DFT-PBEsol gives aluminum-site zinc (ZnAl) (site 3 of 4) in trigonal AgAl (space group P3m1) (Zn doping level: 25%) a lattice constant a of 2.905 angstrom, a unit cell dimension c of 17.63 angstrom, an avg. dopant–NN distance (12 neighbors) of 2.804 angstrom and a ΔV/V (per-atom volumes) of -1.436 %.

DFT-PBE gives rhombohedral PbSnSSe (space group R3m) a lattice constant a of 4.265 angstrom, a unit cell dimension c of 21.02 angstrom, a mass density of 6.573 g/cm3, an average nearest-neighbour interatomic distance of 2.953 angstrom and a smallest interatomic separation of 2.941 angstrom.

DFT-PBEsol gives trigonal Mg$_{2}$CdZn$_{3}$O$_{6}$ (space group P31m) a lattice constant a of 5.732 angstrom, a unit cell dimension c of 5.242 angstrom, a mass density of 5.045 g/cm3, an average nearest-neighbour interatomic distance of 1.980 angstrom and a smallest interatomic separation of 1.943 angstrom.

DFT-PBE predicts that iron-site cobalt (CoFe) in cubic Sr$_{2}$RuFeO$_{6}$ (space group Fm-3m) (1-in-4 replacement) (remark: not the ground state; doubtful) has a lattice constant a of 7.893 angstrom, an avg. dopant–NN distance (6 neighbors) of 2.005 angstrom and a ΔV/V (per-atom volumes) of 0.369 %.

DFT-PBE gives tetragonal Pb$_{2}$TiSnO$_{6}$ (space group I4mm) a lattice constant a of 5.486 angstrom, a unit cell dimension c of 9.904 angstrom, a mass density of 7.543 g/cm3, an average nearest-neighbour interatomic distance of 2.039 angstrom and an average distance between Pb and its 4 nearest neighbours of 2.504 angstrom.

DFT-r2SCAN predicts that Zr3TiO8 (space group I-42m) has a lattice constant a of 5.045 angstrom and a unit cell dimension c of 10.46 angstrom.

DFT-PBE predicts that trigonal ordered Sn$_{0.2}$Si$_{0.8}$C (space group P3m1) has a lattice constant a of 3.199 angstrom and a unit cell dimension c of 13.15 angstrom.

DFT-PBEsol predicts that monoclinic Bi$_{3}$SbS$_{3}$Te$_{3}$ (space group Cm) has a lattice constant a of 19.96 angstrom, a unit-cell parameter b of 4.160 angstrom, a unit cell dimension c of 7.184 angstrom, a mass density of 6.888 g/cm3, an average nearest-neighbour interatomic distance of 2.811 angstrom and an interaxial angle β in the conventional cell of 97.13 °.

DFT-r2SCAN predicts that nitrogen-site carbon (CN) in orthorhombic Hf$_{3}$ZnN (space group Cmcm) (1-in-6 replacement) has a lattice constant a of 3.317 angstrom, a unit-cell parameter b of 11.24 angstrom, a unit cell dimension c of 8.795 angstrom, an avg. dopant–NN distance (6 neighbors) of 2.259 angstrom and a ΔV/V (per-atom volumes) of 0.601 %.

DFT-PBEsol predicts that a (001) slab of LiAg$_{2}$ (~14 Å slab cut parallel to the {0001} planes of the hexagonal parent structure) has a lattice constant a of 2.834 angstrom, a unit-cell parameter b of 4.847 angstrom, an average nearest-neighbour interatomic distance of 2.767 angstrom and a vertical height h between the lowest and highest atoms of 11.79 angstrom.

DFT-PBE gives Zr3Ti2Si3 (space group P63/mcm) a lattice constant a of 7.805 angstrom and a unit cell dimension c of 5.332 angstrom.

DFT-r2SCAN predicts that zinc-site aluminum (AlZn) in trigonal ordered Mg$_{0.5}$Zn$_{0.5}$O (space group P3m1) (Al doping level: 25%) has a lattice constant a of 3.266 angstrom, a unit cell dimension c of 5.127 angstrom and an avg. dopant–NN distance (4 neighbors) of 1.799 angstrom.

DFT-PBEsol gives a sheet of SnGeC2 a lattice constant a of 3.383 angstrom, a unit-cell parameter b of 5.906 angstrom and a vertical height h between the lowest and highest atoms of 0.000 angstrom.

DFT-PBEsol gives rhombohedral Li$_{4}$NiHg$_{2}$Sn (space group R3m) a lattice constant a of 4.459 angstrom and a unit cell dimension c of 22.41 angstrom.

r2SCAN+D3(BJ) gives sulfur-site arsenic (AsS) (site 3 of 5) in trigonal HfTi$_{4}$S$_{5}$Se$_{5}$ (space group P3m1) (As doping level: 6.67%) a lattice constant a of 3.523 angstrom, a unit cell dimension c of 29.21 angstrom, an avg. dopant–NN distance (3 neighbors) of 2.519 angstrom and a ΔV/V (per-atom volumes) of -0.608 %.

DFT-r2SCAN predicts that tetragonal InGa$_{2}$Sb$_{3}$ (space group I-4m2) has a lattice constant a of 4.443 angstrom, a unit cell dimension c of 18.80 angstrom, a mass density of 5.543 g/cm3, an average nearest-neighbour interatomic distance of 2.697 angstrom and a smallest interatomic separation of 2.675 angstrom.

DFT-PBEsol gives As substituting for Sn in alpha-Sn (space group Fd-3m) (1 in 32) a lattice constant a of 6.527 angstrom, an avg. dopant–NN distance (4 neighbors) of 2.740 angstrom and a ΔV/V (per-atom volumes) of -0.469 %.

DFT-PBEsol gives ruthenium-site silver (AgRu) (site 2 of 3) in hexagonal Ru$_{5}$Ir (space group P-6m2) (Ag doping level: 5%) a lattice constant a of 2.702 angstrom, a unit cell dimension c of 12.87 angstrom, an avg. dopant–NN distance (12 neighbors) of 2.699 angstrom and a ΔV/V (per-atom volumes) of 0.858 %.

DFT-PBEsol predicts that trigonal GaAlInP$_{3}$ (space group P3m1) has a lattice constant a of 3.957 angstrom and a unit cell dimension c of 9.700 angstrom.

DFT-PBE predicts that Pb2Ti2O5S (space group Amm2) has a lattice constant a of 3.720 angstrom, a unit-cell parameter b of 8.809 angstrom, a unit cell dimension c of 9.761 angstrom, a mass density of 6.459 g/cm3, an average nearest-neighbour interatomic distance of 2.050 angstrom and an average distance between Pb and its 4 nearest neighbours of 2.606 angstrom.

DFT-PBEsol gives a sheet of MgBr2 a lattice constant a of 3.812 angstrom, an average nearest-neighbour interatomic distance of 2.666 angstrom, a vertical height h between the lowest and highest atoms of 3.009 angstrom and an average distance between Br and its 3 nearest neighbours of 2.666 angstrom.

DFT-PBEsol predicts that orthorhombic ordered Hf$_{0.5}$Ti$_{0.5}$Si (space group Pmc2$_{1}$) has a lattice constant a of 3.691 angstrom, a unit-cell parameter b of 5.100 angstrom, a unit cell dimension c of 6.672 angstrom, a mass density of 7.473 g/cm3, an average nearest-neighbour interatomic distance of 2.517 angstrom and a smallest interatomic separation of 2.415 angstrom.

rVV10 gives molybdenum-site scandium (ScMo) in hexagonal MoPtTe$_{4}$ (space group P-6m2) (1-in-4 replacement) a lattice constant a of 3.817 angstrom, a unit cell dimension c of 13.00 angstrom, an avg. dopant–NN distance (6 neighbors) of 2.888 angstrom and a ΔV/V (per-atom volumes) of 1.379 %.

DFT-PBEsol gives Ga3AlSb2As2 (space group P-4m2) a lattice constant a of 4.187 angstrom and a unit cell dimension c of 11.79 angstrom.

DFT-r2SCAN predicts that monoclinic ordered Zr$_{0.25}$Ti$_{0.75}$O$_{2}$ (space group P2/m) has a lattice constant a of 4.654 angstrom, a unit-cell parameter b of 3.041 angstrom and a unit cell dimension c of 9.328 angstrom.

DFT-PBEsol predicts that zinc-site vanadium in tetragonal Cd$_{2}$ZnTe$_{3}$ (space group I-4m2) (1-in-5 replacement) has a lattice constant a of 4.508 angstrom, a unit cell dimension c of 19.03 angstrom, an avg. dopant–NN distance (4 neighbors) of 2.685 angstrom and a ΔV/V (per-atom volumes) of 0.456 %.

DFT-PBEsol predicts that monoclinic ordered Sn$_{0.5}$Si$_{0.5}$O$_{2}$ (space group C2) has a lattice constant a of 9.040 angstrom, a unit-cell parameter b of 5.212 angstrom, a unit cell dimension c of 9.089 angstrom, a mass density of 3.271 g/cm3, an average nearest-neighbour interatomic distance of 1.756 angstrom and an interaxial angle β in the conventional cell of 91.70 °.

DFT-PBEsol predicts that cubic Li$_{2}$AuGa (space group F-43m) has a lattice constant a of 6.173 angstrom. When it is measured, a = 6.188 Å.

DFT-PBE predicts that InAg3 (space group I4/mmm) has a lattice constant a of 4.227 angstrom, a unit cell dimension c of 8.502 angstrom, a mass density of 9.585 g/cm3, an average nearest-neighbour interatomic distance of 2.989 angstrom and a smallest interatomic separation of 2.989 angstrom.

DFT-PBEsol predicts that indium-site magnesium (MgIn) (next to 1 Au, 5 In, 3 Ni and 2 Pd) in monoclinic Pd$_{2}$Ni$_{2}$AuIn$_{5}$ (space group Pm) (Mg doping level: 20%) has a lattice constant a of 5.339 angstrom, a unit-cell parameter b of 4.372 angstrom, a unit cell dimension c of 7.704 angstrom, an avg. dopant–NN distance (11 neighbors) of 2.886 angstrom and a ΔV/V (per-atom volumes) of -1.241 %.

DFT-PBEsol gives VCrAs2 (space group Pmc21) a lattice constant a of 3.245 angstrom, a unit-cell parameter b of 6.151 angstrom, a unit cell dimension c of 5.667 angstrom, a mass density of 7.422 g/cm3, an average nearest-neighbour interatomic distance of 2.386 angstrom and a smallest interatomic separation of 2.367 angstrom.

DFT-r2SCAN gives rock-salt SrS (space group Fm-3m) a lattice constant a of 6.047 angstrom, a mass density of 3.596 g/cm3, an average nearest-neighbour interatomic distance of 3.023 angstrom and an average distance between S and its 6 nearest neighbours of 3.023 angstrom. In the lab, it shows a = 6.015 Å and a density of 3.7 g/cm³ (cubic, 288 K).